Simulation summary

Ga2Sn2S5 (Pna21), geometry optimized with r2SCAN | G0W0@r2SCAN | calculated lowest direct bandgap 2.71 eV
BaV2O6·H2O (P212121) | DFT (LDA) | calculated lowest direct bandgap 3.13 eV
chalcopyrite CdGeP2, geometry optimized with r2SCAN | G0W0@r2SCAN | calculated lowest direct bandgap 1.65 eV [experiment: band gap 1.8 eV (chalcopyrite, 298 K)]
olivine-type Mg2GeSe4, geometry optimized with r2SCAN | LC-ωPBE | calculated lowest direct bandgap 7.25 eV [experiment: band gap 2.02 eV (orthorhombic, single crystal)]
cubic EuTiO3, geometry optimized with r2SCAN | hybrid DFT (HSE06) | calculated lowest direct bandgap 0.62 eV
GaN, geometry optimized with r2SCAN | G0W0@r2SCAN | calculated lowest direct bandgap 3.52 eV [experiment: band gap 3.39 eV (300 K)]
tetragonal CsPb2Br5 (I4/mcm) | DFT (PBEsol) | calculated lowest direct bandgap 3.22 eV
ZrCl3 (P63/mcm) | PBE0 | calculated lowest direct bandgap 1.93 eV
β-Ga2O3 | hybrid DFT (HSE06) | calculated lowest direct bandgap 4.17 eV [experiment: smallest direct gap 4.9 eV (β, ARPES)]
BiVO2(SeO3)2 (P21/c) | revPBE (remark: it relaxed far from the starting structure) | calculated lowest direct bandgap 2.79 eV
hematite (Fe2O3) | HSEsol | calculated lowest direct bandgap 3.34 eV [experiment: smallest direct gap 2.58 eV (corundum, photoelectrochemical spectral response)]
AlVTe2O8 (P21/c) | r2SCANh | calculated lowest direct bandgap 3.92 eV [experiment: band gap 2.9 eV (UV-vis diffuse reflectance)]
In(OH)3 (R-3), geometry optimized with r2SCAN | QSGW with the vertex | calculated lowest direct bandgap 6.77 eV [experiment: In(OH)3 (Im-3): band gap 5.17 eV]
cubic spinel Ge3N4 | revTPSS | calculated lowest direct bandgap 2.13 eV
half-Heusler ZrNiSn, geometry optimized with r2SCAN | hybrid DFT (HSE06) | calculated lowest direct bandgap 1.23 eV [experiment: smallest direct gap 1.0 eV (half-Heusler, single crystal, optical reflectivity with Kramers-Kronig analysis)]
NaSmP2S6 (P21/c) | PBE0 (remark: 4f levels left out) | calculated lowest direct bandgap 4.65 eV